In2GaAlN4 (P3m1), neutral Al-on-Ga antisite, 32-atom cell
functional: DFT (LDA)
calculated widest gap near the Fermi level: 0.627 eV
calculated gap between filled and empty levels: 0.627 eV

chlorargyrite (AgCl)
functional: PBEsol+D3(BJ)
calculated widest gap near the Fermi level: 1.000 eV
calculated gap between filled and empty levels: 1.000 eV
experiment: band gap 3.3 eV (face-centred cubic)

rhombohedral ZnK4P2 (R-3m, rhombohedral), silver-on-zinc substitution, under +3% of biaxial strain in the (0001) plane (on the ordered crystal's own axes), 1 in 4
functional: AM05
calculated widest gap near the Fermi level: 0.866 eV
calculated gap between filled and empty levels: 0.000 eV

InAlP2 (P-4m2), neutral P vacancy (next to 4 Al), 32-atom cell
functional: DFT-HSE06
remark: doubtful
calculated widest gap near the Fermi level: 0.874 eV
net spin moment of the cell: 1 μB
experiment: Al0.5In0.5P (alloy, F-43m): smallest direct gap 2.61 eV (film, 6e+17 carriers per cm³, p-type cladding layer in laser structure, photoreflectance)

defect chalcopyrite Ga2HgSe4, bismuth-on-selenium substitution, 25% Bi
functional: r²SCAN+D3(BJ)-ATM
calculated widest gap near the Fermi level: 0.498 eV
calculated gap between filled and empty levels: 0.000 eV
experiment: undoped Ga2HgSe4 (I-4): band gap 1.93 eV (a direct gap, at an unstated temperature)

In3GaAlP5 (Imm2), Se substituting for P (site 5 of 5), 20% Se
functional: DFT-r2SCAN
calculated widest gap near the Fermi level: 0.829 eV
calculated gap between filled and empty levels: 0.000 eV

GeSi5N8 (R-3m), S substituting for N (next to 4 Si), 1 in 16
functional: DFT-PBEsol
calculated widest gap near the Fermi level: 0.953 eV
calculated gap between filled and empty levels: 0.000 eV

epsilon-MoO3
functional: HSE06@PBE
calculated widest gap near the Fermi level: 3.345 eV
calculated gap between filled and empty levels: 3.345 eV
experiment: MoO3 (Pnma): band gap 2.9 eV (direct)

trigonal MoWS2Se2 (P3m1, trigonal), bismuth-on-sulfur substitution (next to 3 W), under +1.5% of biaxial strain in the (0001) plane, 1 in 8
functional: DFT-HSE06
remark: doubtful: the moment doesn't fit the electron count, so bands are partly filled on this k-mesh
calculated widest gap near the Fermi level: 0.654 eV
calculated gap between filled and empty levels: 0.000 eV
net spin moment of the cell: 0.500 μB
largest spin moment on one atom: 0.108 μB
experiment: MoWS2Se2 (alloy, P63/mmc): optical gap 1.74 eV (nanostructure, UV-Vis absorbance)

SnBi2Te4, I substituting for Te (6-fold site) in a sheet, 25% I
functional: WC
calculated widest gap near the Fermi level: 0.741 eV
calculated gap between filled and empty levels: 0.000 eV

Ge2Si3 (C2/m), B substituting for Si (site 2 of 3), 5.56% B
functional: DFT-PBE
remark: doubtful: the k-points may have missed a band edge, or a crossing of bands
calculated widest gap near the Fermi level: 0.497 eV
calculated gap between filled and empty levels: 0.000 eV

rock-salt BaO (Fm-3m), F substituting for O, 1 in 16
functional: DFT-PBEsol
remark: doubtful: the moment doesn't fit the electron count, so bands are partly filled on this k-mesh
calculated widest gap near the Fermi level: 1.796 eV
calculated gap between filled and empty levels: 0.000 eV
experiment: undoped BaO (NaCl structure, Fm-3m): band gap 3.98 eV (2 K, direct, at X)

monoclinic Ga2In3P3As2 (Cm, monoclinic), neutral arsenic-on-indium antisite (next to 1 As and 3 P), 30-atom cell
functional: HSE06@PBE
calculated widest gap near the Fermi level: 0.703 eV
calculated gap between filled and empty levels: 0.703 eV

orthorhombic AlLaO3 (Cmcm, orthorhombic), zinc-on-aluminum substitution (site 2 of 2), 1 in 6
functional: DFT-PBEsol
calculated widest gap near the Fermi level: 3.899 eV
calculated gap between filled and empty levels: 0.257 eV
experiment: undoped AlLaO3 (amorphous): band gap 5.6 eV

monoclinic InAl3PAs3 (Pm, monoclinic), neutral aluminum-on-indium antisite, 32-atom cell
functional: DFT-HSE06
calculated widest gap near the Fermi level: 2.255 eV
calculated gap between filled and empty levels: 2.255 eV

hexagonal TiLi8O6 (P63cm, hexagonal)
functional: DFT (LDA)
calculated widest gap near the Fermi level: 4.163 eV
calculated gap between filled and empty levels: 4.163 eV

trigonal Al4Se3S (P3m1, trigonal), cadmium-on-aluminum substitution (site 2 of 4), 1 in 16
functional: DFT-HSE06
calculated widest gap near the Fermi level: 1.264 eV
calculated gap between filled and empty levels: 0.000 eV
net spin moment of the cell: 0.968 μB
largest spin moment on one atom: 0.084 μB

trigonal In3PAs2 (P3m1, trigonal), silicon-on-phosphorus substitution, 1 in 4
functional: DFT-HSE06
calculated widest gap near the Fermi level: 0.647 eV
calculated gap between filled and empty levels: 0.000 eV
experiment: undoped In3PAs2 (alloy, F-43m): band gap 0.7 eV (0 K, transmission edge and photoluminescence)

β-Si3N4 (P63/m), neutral N vacancy (site 1 of 2), 28-atom cell
functional: DFT-PBEsol
calculated widest gap near the Fermi level: 2.282 eV
calculated gap between filled and empty levels: 0.000 eV
experiment: undoped Si3N4 (amorphous): band gap 5.0 eV (approximate value)

trigonal Hf3S4Se2 (P-3m1, trigonal)
functional: DFT (LDA)
calculated widest gap near the Fermi level: 0.353 eV
calculated gap between filled and empty levels: 0.353 eV

trigonal MoWSSe3 (P3m1, trigonal), arsenic-on-selenium substitution (site 3 of 3), under -2% of biaxial strain in the (0001) plane, 1 in 12
functional: r²SCAN+rVV10
calculated widest gap near the Fermi level: 0.689 eV
calculated gap between filled and empty levels: 0.000 eV

tetragonal Mg2TeSe (P-4m2, tetragonal)
functional: DFT (LDA)
calculated widest gap near the Fermi level: 1.946 eV
calculated gap between filled and empty levels: 1.946 eV

monoclinic Zn3Cd2S4Se (Cm, monoclinic), bromine-on-sulfur substitution (site 4 of 4), 1 in 12
functional: PBE+D4
calculated widest gap near the Fermi level: 0.500 eV
calculated gap between filled and empty levels: 0.000 eV

chalcopyrite SnBeAs2
functional: DFT-r2SCAN
calculated widest gap near the Fermi level: 0.988 eV
calculated gap between filled and empty levels: 0.988 eV